When eitelite Na₂MgC₂O₆ is calculated with PBEsol, the cell volume per atom is 10 Å³ per atom. In the lab, it shows a volume of 10.54 Å³/atom (diffraction). When Ca₂La₂CuAgP₄ [Cm] is calculated with HSE12, the theoretical minimum direct energy gap is 1.085 eV and the m_h* (harmonic average over directions) is 0.356 mₑ. We ran r2SCAN on Ga₃As₂Sb [Cm] and found that its lowest optical-branch frequency at the BZ center (negative for an imaginary mode) is 52.61 cm-1. We ran HSE06 on CuBSSe [Cc] and found that its cell volume per atom is 16 Å³ per atom.